compound  space group  case  method  result  experiment
sodium manganese tungsten oxide Na₂MnWO₆  Fm3̄m  -  r2SCAN  formation enthalpy -2.18 eV atom⁻¹  -
rubidium aluminum hydride RbAlH₂  Pnma  -  DD-RSH-CAM with spin-orbit coupling  calculated energy by which the lowest direct gap exceeds the band gap with the DD-RSH-CAM functional 0.00 eV  -
Ti-Nb-Rh compound Ti₂NbRh  P4/mmm  -  r2SCAN  cell volume per atom 15.9 Å³ per atom  -
magnesium vanadium oxide Mg₄VO₅  I4/m  -  r2SCAN+U  theoretical density 3.99 g/cc; energy relative to the most stable decomposition products 12 meV/atom  -
cesium manganese chloride Cs₃MnCl₅  I4/mcm  -  r2SCAN+U  cell volume per atom 35.4 Å³ per atom  -
scandium tantalum nitride Sc₆Ta₃N₇  R3̄m  -  r2SCAN  total magnetic moment per atom 0.00 μB/atom  -
Ir-In compound IrIn₃  P4₂/mnm  -  r2SCAN  cell volume per atom 22.5 Å³ per atom  -
Li2AgBi  F-43m  compare: mixture  RPBE against the same mixture  RPBE reaction energy for formation from the competing phases 1 meV/atom  -
CuZn2AlSe4  P-42c  -  HSE06  calculated smallest direct band-gap energy Eg,dir 2.23 eV  -
chromium zirconium oxide CrZr₃O₉  P3̄  -  r2SCAN+rVV10  formation enthalpy -3.12 eV atom⁻¹  -
cesium lutetium fluoride CsLu₂F₇  Cmmm  -  HSE06  calculated E_gap 8.78 eV  -
FeF3  R3  -  r2SCAN+U  cell volume per atom 12.3 Å³ per atom  FeF3 (R-3c): volume 12.98 Å³/atom (diffraction)
sodium lithium phosphide NaLi₂P  Pmmn  -  DD-RSH-CAM  calculated E_gap 2.02 eV  -
lutetium copper selenide LuCuSe₂  P2/m  -  HSE06  calculated smallest direct band-gap energy Eg,dir 1.99 eV  -
CoIBr  Cc  -  r2SCAN+U  total magnetic moment per atom 0.00 μB/atom  -
Mg₄Ni₂SiO₈  I4/mmm  -  r2SCAN+U  total magnetic moment per atom 0.00 μB/atom  -
potassium cadmium manganese sulfide K₂Cd₂MnS₄  C2/c  -  r2SCAN  total magnetic moment per atom 0.00 μB/atom  -
V-Rh-Ga compound VRh₃Ga₂  P3̄m1  -  PBE  formation enthalpy -0.53 eV atom⁻¹  -
praseodymium beryllium silicide PrBe₂Si₂  I4/mmm  -  PBE  formation enthalpy -0.32 eV atom⁻¹  -
Y-Pd-Ga compound YPd₂Ga₂  I4/mmm  (001) face  r2SCAN  surface energy γ 1.24 J/m2  -
Ra(N₃)₂  P2₁/m  -  r2SCAN  theoretical density 4.23 g/cc; energy relative to the most stable decomposition products 25 meV/atom; cohesive energy (E_coh) 4.52 eV atom⁻¹  -
KSbS₃  C2/c  -  r2SCAN+rVV10  calculated E_gap 1.67 eV  -
yttrium silver bismuth selenide YAg₂BiSe₄  R3̄m  -  r2SCAN+rVV10  formation enthalpy -0.86 eV atom⁻¹  -
thallium barium nickel oxide TlBa₂NiO₅  Imma  -  r2SCAN+U  theoretical density 6.97 g/cc; energy relative to the most stable decomposition products 43 meV/atom; D(EF) 0.03 per eV per atom  -